Calculated properties

| compound | space group | case | experiment | method | computed band-gap energy [eV] |
|---|---|---|---|---|---|
| AgBiO2 | R-3m, #166 | - | - | r2SCAN+SOC | 0.00 |
| rhombohedral Ba2BiO6Ta | - | +3% equibiaxial strain in (10-10) | Ba2BiO6Ta (R-3): band gap = 3.2 eV (film, 40 nm, optical absorption) | PBE0@PBE | 4.17 |